SnGe2O6 (C2/c), +1% biaxial strain in the (001) plane by HSE06@PBE => theoretical band gap 3.99 eV
cubic CsPbBr$_{3}$, +3% shear deformation between [110] and [001] by GGA-PBEsol => theoretical band gap 1.40 eV
SiP, freestanding sheet, using the GeP cell parameters by PBE0@PBE => theoretical band gap 2.99 eV
Cr2O3 (R-3c), at 7.5 GPa by GGA-PBE => theoretical band gap 1.58 eV [measured: Cr2O3 (R-3c) at ambient pressure: band gap 3.35 eV]
Sc$_{2}$Ge$_{2}$Te$_{5}$ (No. 164) by LDA => theoretical band gap 0.63 eV
TaNbP$_{2}$ (No. 44), biaxially strained by +2% in the (001) plane by LAK => theoretical band gap 0.00 eV
MnP-type CoAs by LDA => theoretical band gap 0.00 eV [measured: band gap 0 eV (a metal, no gap)]
B3 BeTe by GGA-PBE => theoretical band gap 1.98 eV [measured: band gap 2.8 eV (zinc blende, 300 K, indirect, optical reflection)]